Calculated properties

CdMgO$_{2}$ (10$\bar{1}$0) surface (space group R$\bar{3}$m, #166), 3.6 Å film by DFT-PBEsol -> computed bandgap 0.5 eV
Al$_{2}$GaInP$_{4}$ (010) surface (space group Cm, #8), 3.9 Å film by DFT-PBEsol -> computed bandgap 2.0 eV
CdCrTe2 (space group R3m), (010) surface, 4.5 Å film by DFT-PBEsol (remark: doubtful: the gap is so narrow that the bands may be crossed or inverted) -> computed bandgap 0.0 eV
Al$_{4}$In$_{3}$LuO$_{12}$ (space group R3, #146) by HSE06@PBE -> computed bandgap 4.3 eV
AlInN$_{3}$Y (11$\bar{2}$0) surface (space group P3m1, #156), 6.5 Å film by r2SCAN0 -> computed bandgap 1.6 eV
SeTe$_{4}$Zn$_{5}$ (11$\bar{2}$0) surface (space group R3m, #160), 8.5 Å film by DFT-PBEsol -> computed bandgap 1.8 eV
cadmium chloride (CdCl$_{2}$) (space group R$\bar{3}$m, #166), ultrathin sheet, 5 layers by HSE06@PBE -> computed bandgap 4.9 eV [measured: bulk CdCl2 (R-3m): band gap = 6.4 eV (single crystal, near-normal-incidence reflectance)]
MnSbSe$_{3}$, ultrathin sheet by DFT-PBE (remark: not the ground state) -> computed bandgap 0.0 eV
Rb2SrZnF6 (space group P4/mmm) by HSE06@PBE -> computed bandgap 6.9 eV
Na2Li2TeSe (space group R3m), (11-20) surface, 9.4 Å film by r2SCAN+D3(BJ) -> computed bandgap 2.8 eV
silicon carbide (SiC) (space group P6$_{3}$/mmc, #194), (10$\bar{1}$0) face, 4.9 Å film by DFT-PBE (remark: doubtful: the gap is so narrow that the bands may be crossed or inverted) -> computed bandgap 0.1 eV [measured: bulk SiC (phase not stated): band gap = 3.2 eV]
Co$_{12}$NbTa$_{2}$W (space group I4/mmm, #139) by PW91 -> computed bandgap 0.0 eV
AsPTe$_{3}$ (space group C2/m, #12), ultrathin sheet, 1 layer by PBE+D3(BJ) -> computed bandgap 0.5 eV
alpha-tungsten diphosphide (100) surface, 14.8 Å film by PBE+rVV10L -> computed bandgap 0.0 eV [measured: bulk WP2 (Cmc21): band gap = 0 eV (a metal, no gap)]
Ge$_{3}$P$_{4}$ (space group P6$_{3}$/m, #176) by DFT-r2SCAN -> computed bandgap 0.0 eV
monoclinic silver carbonate (001) surface, 5.0 Å film by PW91 -> computed bandgap 1.5 eV [measured: Ag2CO3 (P21/m): optical gap = 2.36 eV (from a Tauc plot for an indirect gap, at an unstated temperature, by diffuse reflectance, on a powder)]